DFT results

We ran HSE06 on Mn2Fe3Pt2Ni (No. 25) (remark: not the ground state; doubtful: it relaxed to a cell whose proportions differ from the given one's by over 8%) and found that its formation enthalpy is -0.42 eV atom⁻¹.
When SiO2 (P42/mnm) is measured, the optical gap is 8.75 eV (single crystal, 290 K, optical absorption threshold). When SiO2 (No. 141) is calculated with HSE06, the calculated direct gap Eg,dir is 9.257 eV and the total energy with respect to the C2/m structure is 10.22 meV atom⁻¹.
When ZnTiF6 (No. 225) is calculated with r²SCAN, the calculated band gap is 4.65 eV.
We ran LDA on LiMgNiPb (No. 216) and found that its electronic density of states near the Fermi level (within about 0.2 eV) is 0.350 states/eV per atom and its mean Fermi speed is 7.408 10⁵ m/s.
We ran MACE-MPA-0 (machine-learned potential) on Sc3In2Ga2N7 (No. 160) (remark: without LO-TO splitting) and found that its maximum zone-center phonon frequency (no LO-TO splitting) is 557 cm⁻¹.
When La2Ni2In (P4/mbm) (+3.6% biaxial strain in the (100) plane) is calculated with LDA, the mean atomic volume is 21.7 Å³ per atom.
When CaGe2O5 (No. 2) is calculated with LC-ωPBE, the calculated band gap is 10.34 eV.
When Hf2PtTe6 (No. 148) is calculated with rev-vdW-DF2, the electronic density of states near the Fermi level (within about 0.2 eV) is 0.391 states/eV per atom, the G_VRH is 12.49 GPa, the Hill Young's modulus EH is 32.20 GPa, the C11 is 56.93 GPa, the C12 is 22.70 GPa and the C13 is 13.57 GPa.
We ran PBEsol on PdPtIn3 (No. 10) and found that its electronic density of states near the Fermi level (within about 0.2 eV) is 0.262 states/eV per atom.
We ran HSE06+D3 on C2MgN2Se2 (P21/c) (at 3 GPa) and found that its lattice parameter along the a axis is 5.376 Å, its b is 3.680 Å, its c-axis length is 12.12 Å, its density is 3.246 g/cc, its avg. NN distance rNN is 1.470 Å and its distance from carbon to the closest atom in its first coordination shell is 1.162 Å.
When Fe2ZrGa2 (No. 139) is calculated with PBEsol, the electronic density of states near the Fermi level (within about 0.2 eV) is 0.588 states/eV per atom, the degree of spin polarisation around EF is -2.39 % and the maximum local spin moment is 2.072 μ_B.
When Ca4Cu4TeSSe4 (No. 2) is calculated with HSE06, the calculated direct gap Eg,dir is 2.056 eV.
When NaCdPbSb (No. 216) is calculated with PBEsol, the lowest zone-centre optic mode frequency (negative when imaginary) is 58.47 cm⁻¹.
When Hf3SiO (Cmcm) (on the lattice of Ti3SiO) is calculated with r²SCAN, the electronic density of states near the Fermi level (within about 0.2 eV) is 0.224 states/eV per atom.
We ran r²SCAN on Ca4NiO6 (No. 167) (remark: doubtful) and found that its hole effective mass (harmonic mean over directions) is 3.085 mₑ.
When MnRh2S4 (Fd-3m) is calculated with AM05+SOC, the maximum local spin moment is 3.907 μ_B and the largest single-atom μ_orb (magnitude) is 0.016 μ_B.